First-principles data

formula; space group; observed; functional; volume [Å³/atom]
CsCuCl₂; I-42d; -; GGA-PBE; 29
zincblende CaTe; -; CaTe (Fm-3m): volume = 31.93 Å³/atom (diffraction); GGA-PBE; 45
TlSe-type In₀.₅Ga₀.₅Te; -; -; rev-vdW-DF2; 30
AgCuSiS3; Cc; -; r2SCANh; 19